crystal; space group; system; lab value; method; remark; cell volume per atom [A^3/atom]
SrBi2O4; C2/m, #12; -; -; rev-vdW-DF2; -; 18.2
LiS; F-43m; -; -; PBEsol; -; 20.1
Zn7BeSe7Te; P3m1, #156; -; -; PBEsol; -; 22.4
GeSi5; C222, #21; -; -; PBEsol; -; 20.4
In2WBr6; Fm-3m; -; -; r2SCAN; -; 30.5
HfTaGe; I4/mmm, #139; -; -; HSE12s; -; 18.3
YCrPd6; P4/mmm; -; -; PET-OMat-S (machine-learned potential); not the ground state; 16.2
CdAl2SiO6; R3, #146; -; -; MACE-MPA-0 (machine-learned potential); -; 9.7
Ta2Fe3Ni4; C2/m, #12; -; -; PBEsol; -; 12.0
Pd2AuTe6; P-31m, #162; P-31m-ordered, unlike-pair fraction 67%; -; SevenNet-l3i5 (machine-learned potential); -; 25.9
HgIn2PbI3Cl; P1, #1; P1-ordered, unlike-pair fraction 40%; -; PBEsol; -; 34.3
CrPd5Cu2; I4/mmm, #139; -; -; r2SCAN; not the ground state; 14.0
Ag3Al5; Cm, #8; (001) plane strained biaxially by +2%; -; EAM (force field); -; 17.0
TaWMoS6; Cm, #8; (001) plane strained biaxially by -1%; -; rev-vdW-DF2; -; 17.9
Ba3FeSn2O9; P-3m1, #164; [11-20] axis strained uniaxially by +0.8%; -; PET-OMat-S (machine-learned potential); -; 14.4
NbRu5CoAl5; I-4m2, #119; P = 9 GPa; -; PBEsol; -; 12.8
HfTiTl4Al6; Pmm2; -; -; r2SCAN; -; 20.7
HfZr3SiC2; Cmcm, #63; -; -; MACE-MPA-0 (machine-learned potential); -; 15.9
MgTi2O4; Cmcm, #63; (001) plane strained biaxially by +1.5%; -; PBEsol; -; 9.8
AlB2N3; C2/m; at 1.5 GPa; -; rev-vdW-DF2; -; 9.9
BaSrFe4O8; P-31m; -; volume 14.62 Å³/atom (diffraction); rigid-ion Morse (force field); "not the ground state; doubtful: it relaxed to a cell whose proportions differ from the given one's by over 8%"; 14.2
BaSn; P6_3/mmc, #194; -; BaSn (Cmcm): volume 38.53 Å³/atom (diffraction); PBEsol; -; 41.6
Fe6NO; R-3, #148; -; -; PET-OMat-S (machine-learned potential); -; 13.2
CaBi2HfO6; R3, #146; -; -; AM05; -; 14.9
N; C2/m; at 1.5 GPa; -; rev-vdW-DF2; -; 16.7
Fe5Pb; P4/mmm, #123; -; -; MS1; -; 14.2
NiAs-type titanium monotelluride; -; P = 1.5 GPa; TiTe (P63/mmc) at ambient pressure: volume 20.34 Å³/atom (diffraction); LDA; -; 20.0
NiIn4; I4/mmm, #139; -; -; PBEsol; -; 21.1
V6MnCo; Cmmm, #65; P = 5 GPa; -; HISS; -; 11.7
CsY2TlSe4; P-6m2, #187; -; -; WC; -; 29.4
HfTaS2Se2; P-3m1, #164; -; -; rVV10; -; 22.7
Fe3N2; R-3c, #167; -; -; SevenNet-0 (machine-learned potential); -; 8.8